- fayalite (iron orthosilicate): BLYP volume 11.4 Å³ per atom [experimental value: volume = 10.96 Å³/atom (296 K, diffraction)]
- vuorelainenite (MnV2O4): MS2 energy of formation -2.34 eV per atom
- BaHo2ZnO5 (#62): r²SCAN+D4 energy of formation -3.26 eV per atom
- GdFeO3 (Pnma): HSE06+D3 (remark: the highest of several in any direction) LO phonon at Γ 667 cm⁻¹
- zircon-type dysprosium vanadate, on the r2SCAN structure: DD-r²SCANH (remark: 4f levels left out) theoretical band gap 5.54 eV [experimental value: band gap = 3.65 eV (powder, diffuse reflectance)]
- NaInSe2 (#166): BEEF-vdW theoretical band gap 0.96 eV
- ErPdBi (#216): optB86b-vdW elastic constant C33 138 GPa, elastic constant C44 41.8 GPa, elastic constant C66 41.8 GPa
- SrB6 (strontium hexaboride) (#221): revPBE+D3 volume 10.3 Å³ per atom
- CsGdCdSe3 (Cmcm): BEEF-vdW volume 34.1 Å³ per atom [experimental value: volume = 31.48 Å³/atom (153 K, diffraction)]
- rock-salt RbCl (Fm-3m): rVV10 TO phonon at Γ 128 cm⁻¹ [experimental value: zone-centre TO phonon = 118 cm⁻¹ (single crystal, far-infrared absorption)]
- Ba3V4O13 (#15): r2SCAN volume 16.9 Å³ per atom [experimental value: volume = 16.68 Å³/atom (diffraction)]
- cubic dysprosium oxide: PBEsol lattice constant a 10.546 Å [experimental value: a = 10.665 Å (X-ray powder diffraction)]
- Sr3Cr2O8 (#166): PBE lattice constant a 5.628 Å, lattice constant c 20.274 Å [experimental value: a = 5.572, c = 20.172 Å (trigonal R-3m, 300 K, powder XRD)]
- Ti2GeC MAX phase: BLYP isotropic shear modulus 91.5 GPa, isotropic Young's modulus 225 GPa, isotropic Poisson's ratio 0.228, elastic constant C11 258 GPa, elastic constant C12 75.2 GPa, elastic constant C13 78.4 GPa
- rutile manganese(II) fluoride: vdW-DF-cx energy of formation -2.36 eV per atom [experimental value: formation enthalpy = -190 kcal/mol (298 K)]
- K2AgIn3Se6 (C2/c): r²SCAN0 lattice constant a 11.773 Å, lattice constant b 11.748 Å, lattice constant c 21.325 Å, cell angle β 98.19 degrees
- rock-salt AgBr (Fm-3m), on the r2SCAN structure: RPA bulk modulus 49 GPa [experimental value: bulk modulus = 43.81 GPa (195 K)]
- rock-salt praseodymium arsenide: LDA energy of formation -1.51 eV per atom [experimental value: formation enthalpy = -1.59 eV/atom (NaCl structure)]
- CuAl2-type diiron boride: BEEF-vdW spin moment of Fe 2.10 μB [experimental value: ordered moment = 1.9 μB (tetragonal CuAl2-type, for Fe)]
- huntite-type YAB: r²SCAN+rVV10, Reuss's bound, as under hydrostatic pressure bulk modulus 199 GPa
- half-Heusler HfNiSn (F-43m): LDA elastic constant C33 281 GPa, elastic constant C44 82.5 GPa, elastic constant C66 82.5 GPa
- Pd2Ga (#62): PBE lattice constant a 5.580 Å, lattice constant b 4.101 Å, lattice constant c 7.884 Å [experimental value: a = 5.483, b = 4.056, c = 7.786 Å (295 K, diffraction, on the paper's own axes)]
- CaMgSi (Pnma): r²SCAN0 Debye temperature 522 K
- PbHfO3 (lead hafnate) (#55): LAK volume 14.5 Å³ per atom [experimental value: volume = 14.12 Å³/atom (diffraction)]